Simulation summary

formula & space group & case & theory & remark & mean atomic volume [A^3/atom] & measured \\
\hline
Ga2SiO5 & Pnma & - & PBEsol & - & 11.3 & - \\
beta-MoMgO4 & C2/m & - & PET-OMAD-S (machine-learned potential) & - & 13.4 & volume 13.23 Å³/atom (293 K, diffraction) \\
GaBSb2 & R3m & - & PET-OMat-S (machine-learned potential) & - & 23.8 & - \\
AlCd2LiSe4 & I-4 & - & sX-LDA & - & 24.5 & - \\
ZrNiSi2 & Cmcm & - & r2SCAN+rVV10 & - & 14.4 & - \\
SrGa2PtO6 & R-3 & - & r²SCAN & - & 13.7 & - \\
Rh6Ta7 & R-3m & - & PBEsol & - & 15.8 & - \\
GaHf3C2 & P6_3/mmc & - & r²SCAN & - & 14.9 & - \\
BiMgF6 & R-3m & 8 GPa & r²SCAN & - & 11.8 & - \\
BiCd2AcO6 & R3 & R3 ordered phase, 71% dissimilar pairs & MACE-MPA-0 (machine-learned potential) & - & 15.9 & - \\
SnCo2Ni5 & I4/mmm & 2.5 GPa & HSE03 & doubtful & 11.9 & - \\
Zr4ZnC2Bi & P-6m2 & -1% biaxial strain in the (10-10) plane & MACE-MPA-0 (machine-learned potential) & - & 17.7 & - \\
Rb2TeBr2Cl2I2 & C2/m & - & PET-OMAD-S+D3(BJ) (machine-learned potential) & - & 32.7 & - \\
FeMn3Y2Si4 & P-4m2 & - & PET-OMat-S (machine-learned potential) & - & 15.5 & - \\
LaGeTaO6 & P4_2nm & - & SevenNet-0 (machine-learned potential) & - & 12.9 & - \\
Cr4Ta3 & I4/mmm & - & MACE-MPA-0 (machine-learned potential) & - & 14.6 & - \\
Zn3Hg3S4Se2 & P3m1 & +1.5% uniaxial deformation along [11-20] & PBEsol & - & 23.4 & - \\
ZrHfSiO6 & I4mm & - & PBEsol & - & 9.9 & - \\
MgGeIn2Ga2O8 & Cm & - & r²SCAN & - & 11.9 & - \\
Au6NiBi & P4/mmm & - & PET-OMat-S (machine-learned potential) & - & 18.6 & - \\
Y4HfZr3O14 & R-3m & - & r²SCAN & - & 13.1 & - \\
CuO & C2/m & - & PBEsol & - & 9.8 & CuO (C2/c): volume 10.13 Å³/atom (diffraction) \\
Hf4CO & Cmmm & - & SevenNet-0 (machine-learned potential) & - & 16.0 & - \\
AlHg2AgSe2S2 & P1 & - & r²SCAN & - & 25.2 & - \\